First-principles data

Experimentally, unstrained HgTe (F-43m) has a volume of 33.85 Å³/atom (diffraction). At the PBE0 level, HgTe (P42/mnm) (+0.5% biaxial strain in the (001) plane) shows a V/N of 37.3 Å³/atom.